According to r2SCANh, stannite Cu2HgGeS4 (I-42m, no. 121) has a volume per atom of 19.8 Å³/atom. Experiment gives it a volume of 19.84 Å³/atom (diffraction). At the r2SCAN+rVV10 level, Bi12O16(AsO4) (I23, no. 197) shows a formation energy per atom of -1.36 eV per atom. At the DD-r2SCANH with spin-orbit coupling level, Ba2(O2)(OH)2 (P2_1/c, no. 14) shows a computed bandgap energy of 6.41 eV. According to the study of doping limits (r2SCAN+rVV10, against HSE06's band edges), Na4P2Se6 (P2_1/c, no. 14) has an E_pin(p-type) − E_VBM of 0.94 eV, an n-type Fermi-level limit below E_C of 0.88 eV and a doping limit (lesser of n-type and p-type) of 0.88 eV. At the DFT-r2SCAN level, SrNiIn4 (Cmcm, no. 63) shows a ρ_calc of 7.13 g/cc, a decomposition energy (negative if stable) of 16 meV atom⁻¹, a cohesive energy per atom of 3.07 eV per atom and a DOS at E_F of 0.37 per eV per atom. According to r2SCAN+rVV10, a (101) slab of BiPtO (P4/nmm, no. 129) has a work function φ of 4.46 eV. According to DFT-r2SCAN, MnFe3CoAs4 (Cm) (remark: the magnetic order is undecided) has a magnetization M of 1.19 μB/atom. According to DFT-r2SCAN, the (001) surface of SrNd2Co2ThO8 (P4/mmm) (remark: may be polar) has an E_surf of 1.84 J/m². At the DFT-r2SCAN level, Sc8B8N3Cl (R3m, no. 160) shows a volume per atom of 11.2 Å³/atom. At the DFT-r2SCAN level, Ni5Cu12O (P-4m2, no. 115) (remark: the magnetic order is undecided) shows a maximum local magnetic moment of 0.94 μB, a net magnetization of 0.22 T, a magnitude of the spin polarisation of the Fermi-level density of states of 49 % and an energy gain of the FM state over the most stable alternative spin configuration of 2 meV per magnetic atom. At the DFT-r2SCAN level, LiScNiSn (F-43m, no. 216) shows a ρ_calc of 6.12 g/cc, a decomposition energy (negative if stable) of -56 meV atom⁻¹ and a cohesive energy per atom of 4.01 eV per atom. At the DFT-r2SCAN level, LiMgHf2B6 (P21/m) shows an area-averaged γ of the equilibrium crystal shape (ECS) of 1.34 J/m², a dominant facet family's share of the equilibrium crystal shape (ECS) area of 60 %, a flatness of the minimum-surface-energy crystal shape of 3.82, an elongation of the crystal's equilibrium form of 1.02, a sphericity Ψ of the equilibrium particle shape of 0.70 and a nanoparticle formation energy (size 5 nm) of -0.543 eV per atom. According to DFT-r2SCAN, W2Be (I4/mcm, no. 140) has a volume per atom of 13.0 Å³/atom. According to DFT-r2SCAN, MoZn12 (Im-3, no. 204) has a formation energy per atom of 0.10 eV per atom. At the DFT-r2SCAN level, Ca3Pd4Pb13 (Pmma) shows a volume per atom of 26.9 Å³/atom. According to DFT-r2SCAN, K4Ba(CN2)2S (I4/mmm, no. 139) has a volume per atom of 19.5 Å³/atom. According to DFT-HSE06, Li2CuGeS4 (I-42m, no. 121) has a computed minimum direct band gap of 0.91 eV. At the DFT-r2SCAN level, the V(Cd)^0 defect in Tl2Mg12Cd4InAlSe18 (P1, no. 1) shows a change in net spin moment caused by a single vacancy of 0.00 μB. According to DFT-r2SCAN, CuPtS2 (Pmmm) has a formation energy per atom of -0.34 eV per atom. According to DFT-r2SCAN, the (0001) surface of NaTi2TaC2O2 (R-3m) has a work function φ of 2.59 eV. At the DFT-r2SCAN level, the (001) surface of Ta33Zn7 (P21/m) shows an E_ad (intact H2O, r2SCAN) of -0.39 eV. At the r2SCAN+rVV10 level, LiSr2Zn2As3 (P6_3/mmc, no. 194) shows a computed minimum direct band gap of 0.47 eV. According to r2SCAN+rVV10, TlO(OH) (Pmn2_1, no. 31) has a ρ_calc of 8.84 g/cc, a decomposition energy (negative if stable) of -7 meV atom⁻¹ and a cohesive energy per atom of 3.54 eV per atom. At the r2SCAN+rVV10 level, In9S8 (R3m, no. 160) shows a magnetization M of 0.00 μB/atom.